We ran r²SCAN on Li$_{2}$MnTeSe (R3m, rhombohedral) and found that its spin polarisation of the current along its most favourable direction is 0.0 %, its maximal altermagnetic spin-splitting energy is 0.00 eV and its average altermagnetic spin splitting is 0.000 eV. In the lab, Na2ZrCl6 (P-3m1) shows a density of 2.34 g/cm³. When Na2ZrCl6 (P21/c) is calculated with r²SCAN, the mass per unit volume is 2.52 g/cc, the ΔE vs. competing phases is -28 meV atom⁻¹ and the E$_{coh}$ is 3.87 eV atom⁻¹. Experimentally, CuTi2S4 (Fd-3m) has a volume of 17.89 Å³/atom (293 K, diffraction). When thiospinel CuTi2S4 (Fd-3m) is calculated with r²SCAN, the V/N is 17.8 A^3/atom. We ran r²SCAN on ThFe$_{2}$Ge$_{2}$ (I4/mmm, tetragonal) and found that its V/N is 17.8 A^3/atom.